With Stillinger-Weber (force field), we obtain for CdSe in Cmc21 a cell volume per atom of 27.7 A^3/atom. Experiment gives CdSe (P63mc) a volume of 28.05 Å³/atom (diffraction). Calculations on copper (under 1.5 GPa) with PET-OMat-S (machine-learned potential) yield a cell volume per atom of 11.7 A^3/atom. When Cu (Fm-3m) at ambient pressure is measured, the volume is 11.83 Å³/atom (diffraction). With optB88-vdW, we obtain for wurtzite CdTe in P63mc a cell volume per atom of 36.2 A^3/atom. As measured, CdTe (F-43m) has a volume of 34.01 Å³/atom (diffraction). Calculations on TaV2B6 in R-3m with GGA-PBEsol yield a cell volume per atom of 8.2 A^3/atom. Calculations on magnesium monoxide with PBE+D3(BJ) yield a cell volume per atom of 9.3 A^3/atom. Measurements on it find a volume of 9.34 Å³/atom (diffraction). Calculations on MgGeN2 in R3m with GGA-PBE yield a cell volume per atom of 12.4 A^3/atom. With GGA-PBEsol, we obtain for β-cobalt monoaluminide (under 5 GPa) a cell volume per atom of 11.0 A^3/atom. With LAK, we obtain for LuRu2Si2 in I4/mmm a cell volume per atom of 16.4 A^3/atom. In the lab, it shows a volume of 16.06 Å³/atom (diffraction). Calculations on platinum (uniaxial strain ε = +3% along [110]) with MEAM (force field) yield a cell volume per atom of 15.1 A^3/atom. In the lab, unstrained Pt (Fm-3m) shows a volume of 15.08 Å³/atom (diffraction). With GGA-PBEsol, we obtain for alpha-diplatinum silicide ((001) plane strained biaxially by +1%) a cell volume per atom of 15.4 A^3/atom. In the lab, unstrained Pt2Si (I4/mmm) shows a volume of 15.49 Å³/atom (diffraction). Calculations on zinc silicon nitride in P3m1 ((0001) plane strained biaxially by +1%) with GGA-PBEsol yield a cell volume per atom of 10.6 A^3/atom. Calculations on NaCl-type scandium monosulphide (uniaxial strain ε = +1.5% along [110]) with r²SCAN yield a cell volume per atom of 17.8 A^3/atom. Experiment gives unstrained ScS (Fm-3m) a volume of 17.23 Å³/atom (diffraction). Calculations on cuprite (red copper oxide) (under 4 GPa) with TPSS yield a cell volume per atom of 12.7 A^3/atom. As measured, Cu2O (Pn-3m) at ambient pressure has a volume of 12.97 Å³/atom (diffraction). With DFT-LDA, we obtain for B1 lead monotelluride a cell volume per atom of 32.6 A^3/atom. As measured, it has a volume of 33.73 Å³/atom (diffraction). Calculations on 3C-carborundum in F-43m (uniaxial strain ε = +1% along [001]) with PET-OMAD-S (machine-learned potential) yield a cell volume per atom of 10.4 A^3/atom. When unstrained SiC (F-43m) is measured, the volume is 10.35 Å³/atom (diffraction). Calculations on AlBAs2 in R3m with GGA-PBEsol yield a cell volume per atom of 18.2 A^3/atom. Calculations on RbO3Cl in R3m with r²SCAN yield a cell volume per atom of 17.1 A^3/atom. When RbO3Cl (R3m) is measured, the volume is 17.51 Å³/atom (diffraction). Calculations on layered LiRhO2 with DFT-LDA yield a cell volume per atom of 9.0 A^3/atom. Calculations on HfZr2N3 in I4/mmm with GGA-PBEsol yield a cell volume per atom of 11.7 A^3/atom. With GGA-PBEsol, we obtain for nickel antimonide sulfide in P213 a cell volume per atom of 16.7 A^3/atom. When it is measured, the volume is 16.95 Å³/atom (diffraction). Calculations on boron nitride in P-6m2 ((0001) plane strained biaxially by -4.5%) with rev-vdW-DF2 yield a cell volume per atom of 8.1 A^3/atom. Experiment gives unstrained BN (F-43m) a volume of 5.91 Å³/atom (diffraction). With GGA-PBE, we obtain for hcp titanium a cell volume per atom of 17.4 A^3/atom. In the lab, Ti (P63/mmc) shows a volume of 17.66 Å³/atom (diffraction). With DFT-LDA, we obtain for TiCu2Al in Fm-3m a cell volume per atom of 12.8 A^3/atom. Experimentally, TiCu2Al (Fm-3m) has a volume of 13.66 Å³/atom (diffraction). With r²SCAN, we obtain for rhombohedral germanium(II) selenide in R3m a cell volume per atom of 23.5 A^3/atom. In experiments on GeSe (Pnma), the volume is 22.91 Å³/atom (diffraction).